[r²SCANh] monoclinic Li₂MnO₃: r2SCANh band gap = 3.83 eV, difference between the direct and fundamental band gaps (r2SCANh) = 0.06 eV [observed: band gap 2.17 eV (powder, diffuse reflectance)]